Ta2N in P-31m by AM05 -> density of states within about 0.2 eV of the Fermi level 0.357 states/eV per atom
PdAg3Au2Sn2 in Pm by LDA (VWN) -> density of states within about 0.2 eV of the Fermi level 0.302 states/eV per atom
orthorhombic CuO2Sr, -1.5% equibiaxial strain in (001) by PBE -> computed band gap 0.00 eV [experiment: CuO2Sr (Cmcm): optical gap = 1.42 eV (roughly, for light polarised along the Cu–O chains, at 300 K, by optical absorption and photoreflectance, on a single crystal)]
Co2GePt2V in P-6m2, no. 187 by PBEsol (remark: doubtful) -> volume 13.4 Å³ per atom
Mg3Sb2 in P-3m1, no. 164, uniaxial [0001] strain of -0.8% by PBEsol -> lowest optical phonon at the zone centre (negative if imaginary) 75.41 cm⁻¹
ordered HfTa0.5Nb0.5C2 in C2/m, no. 12 by r²SCAN -> shortest distance from Ta to its first shell of neighbours 2.243 Å, longest distance from Ta to its first shell of neighbours 2.245 Å
CaO6SnTi2 in Pmm2, no. 25 by PBE (remark: doubtful) -> mean electron mass 1.15 electron masses
T′-La2O4Pd by AM05 (remark: doubtful) -> density of states within about 0.2 eV of the Fermi level 0.356 states/eV per atom